DFT results

Calculations on AuCu3-type Pd3Y with optB86b-vdW yield a volume of 17.1 Å³/atom. Experimentally, it has a volume of 16.74 Å³/atom (diffraction).